DFT results

In experiments on Al2 O5 Si1 (Pnma), the bulk modulus is 164 GPa (single crystal, single-crystal X-ray diffraction to 8.5 GPa). Within DFT-r2SCAN, tetragonal Al2 O5 Si1 (P4₂/mnm) is found to have a bulk modulus B of 109 GPa. tetragonal Pb1 Sn1 Te6 Tl8 (I4/m) was studied in DFT-HSE06, where its calculated minimum direct band gap equals 0.31 eV. monoclinic Cu2 O6 Ru1 W1 (Pc) was studied in DFT-r2SCAN, where its ρ equals 7.53 g/cm3, its energy relative to the most stable decomposition products equals 117 meV per atom, its E_coh equals 5.23 eV per atom and its electronic density of states at the Fermi level N(EF) equals 0.19 per eV per atom. Within DFT-r2SCAN, MnV11N6H2 (Imm2) is found to have a bulk modulus B of 197 GPa. Within r2SCAN+rVV10, rhombohedral K1 Sb1 Te2 (R3̄m) is found to have an E_f of -0.61 eV per atom. orthorhombic scandium(III) sulfide (Fddd) was studied in diffusion Monte Carlo on cohesion (with LDA's fixed nodes, against r2SCAN+rVV10), where its diffusion Monte Carlo correction to the cohesive energy equals -0.29 eV per atom. rhombohedral Be1 Cr1 N2 (R3m) was studied in DFT-r2SCAN, where its bulk modulus B equals 293 GPa. Within r2SCAN+rVV10, W2Te3 (P-31c) is found to have a ρ of 9.15 g/cm3, an energy relative to the most stable decomposition products of 200 meV per atom, an E_coh of 4.76 eV per atom and an electronic density of states at the Fermi level N(EF) of 0.65 per eV per atom.